DFT results

InPt₇ in Fm3̄m, No. 225 | HISS | min. optical phonon freq. at Γ (imag. as negative) 89.02 cm⁻¹
otavite (CdCO3) in R-3c | GGA-PBEsol | min. optical phonon freq. at Γ (imag. as negative) 90.16 cm⁻¹ | ε∞ (isotropic average) 3.387 | mean long-wavelength refractive index 1.840 | optical birefringence (extraordinary minus ordinary) -0.256 [measured: refractive index = 1.605 (at 589 nm, along c, tabulated mineral optical data)]
WSn2S6 in R-3 | rVV10 | min. optical phonon freq. at Γ (imag. as negative) -72.15 cm⁻¹
TaRh5 in Cmmm | PET-OMat-S (machine-learned potential) | min. optical phonon freq. at Γ (imag. as negative) 123.1 cm⁻¹
AlAg₆Ti in Pmm2, No. 25 | PET-OMat-S (machine-learned potential) | min. optical phonon freq. at Γ (imag. as negative) 58.03 cm⁻¹
CaBaSb in P4/nmm, No. 129 | PET-MAD-S 1.6 (machine-learned potential) | min. optical phonon freq. at Γ (imag. as negative) 56.99 cm⁻¹
AlB₄N₃As₂ in R3m, No. 160 | GFN1-xTB (tight binding) | min. optical phonon freq. at Γ (imag. as negative) 80.48 cm⁻¹
InWO₄ in P3̄m1, No. 164 | PET-OMat-S (machine-learned potential) | min. optical phonon freq. at Γ (imag. as negative) 20.84 cm⁻¹
Cu₅Rh₂Ni in Pmmm, No. 47 | PET-OMat-S (machine-learned potential) | min. optical phonon freq. at Γ (imag. as negative) 90.35 cm⁻¹
Ni₄VNb in Pmmn, No. 59 | PET-OMat-S (machine-learned potential) | min. optical phonon freq. at Γ (imag. as negative) 99.63 cm⁻¹
PbSi₅Ge₆ in C222, No. 21 | PET-OMat-S (machine-learned potential) | min. optical phonon freq. at Γ (imag. as negative) 54.56 cm⁻¹
Ti₂LaBaS₅ in P4/mmm, No. 123 | SevenNet-l3i5 (machine-learned potential) | min. optical phonon freq. at Γ (imag. as negative) 44.80 cm⁻¹
Hf4C3O in Cmmm | MACE-MPA-0 (machine-learned potential) | min. optical phonon freq. at Γ (imag. as negative) 108.3 cm⁻¹
WHf₂Si₂Ge in Cmmm, No. 65 | GGA-PBEsol (remark: doubtful: it relaxed to a cell whose proportions differ from the given one's by over 8%) | min. optical phonon freq. at Γ (imag. as negative) 44.40 cm⁻¹
HgCd₃S₂Te₂ in R3m, No. 160 | MACE-MPA-0 (machine-learned potential) | min. optical phonon freq. at Γ (imag. as negative) 22.68 cm⁻¹
Nb₅C₄N in R3̄m, No. 166 | HSE | min. optical phonon freq. at Γ (imag. as negative) 102.3 cm⁻¹
FeLuSi in P6̄2m, No. 189 | GGA-PBEsol | min. optical phonon freq. at Γ (imag. as negative) 95.89 cm⁻¹
MgZnO2 in R3m | GGA-PBEsol | min. optical phonon freq. at Γ (imag. as negative) 72.48 cm⁻¹ | ε∞ (isotropic average) 3.942 | mean long-wavelength refractive index 1.985
C₈H₆O₄ in P1̄, No. 2, at a pressure of 4 GPa | r²SCAN+D3(BJ) | min. optical phonon freq. at Γ (imag. as negative) 90.72 cm⁻¹
C₇H₄BrNS in P2₁, No. 4 | r²SCAN+D3(BJ)-ATM | min. optical phonon freq. at Γ (imag. as negative) 28.16 cm⁻¹ | ε∞ (isotropic average) 3.236 | mean long-wavelength refractive index 1.799
FeV₁₅ in Cmmm, No. 65 | PET-OMat-S (machine-learned potential) | min. optical phonon freq. at Γ (imag. as negative) 96.63 cm⁻¹
AlTlIr₄Mn₂ in P4/mmm, No. 123 | r²SCAN (remark: not the ground state) | min. optical phonon freq. at Γ (imag. as negative) 89.76 cm⁻¹
ZnMg₃N₂O in P4/mmm, No. 123 | HSE | min. optical phonon freq. at Γ (imag. as negative) 154.4 cm⁻¹
Zr4HfWN6 in C2/m | PET-OMat-S (machine-learned potential) | min. optical phonon freq. at Γ (imag. as negative) 85.93 cm⁻¹
CrVB₄ in Pmma, No. 51 | GGA-PBEsol | min. optical phonon freq. at Γ (imag. as negative) 157.0 cm⁻¹
Y4SeS2 in R-3m | rVV10 | min. optical phonon freq. at Γ (imag. as negative) 66.41 cm⁻¹
GaCaF₅ in Immm, No. 71 | MACE-MPA-0 (machine-learned potential) | min. optical phonon freq. at Γ (imag. as negative) 30.22 cm⁻¹
NiPtCo₄ in P6̄m2, No. 187 | GGA-PBEsol | min. optical phonon freq. at Γ (imag. as negative) 67.41 cm⁻¹
Sc4CSb2 in I4/mmm | PET-OMat-S (machine-learned potential) | min. optical phonon freq. at Γ (imag. as negative) 85.54 cm⁻¹
CdNa₄As₂ in R3̄m, No. 166 | GGA-PBEsol | min. optical phonon freq. at Γ (imag. as negative) 33.65 cm⁻¹
In₃ScC₃ in P6₃/mmc, No. 194, with the lattice vectors of ScGa₃C₃ | GGA-PBEsol | min. optical phonon freq. at Γ (imag. as negative) -40.45 cm⁻¹
Mn₂HfSb₂ in I4/mmm, No. 139 | GGA-PBEsol | min. optical phonon freq. at Γ (imag. as negative) 68.34 cm⁻¹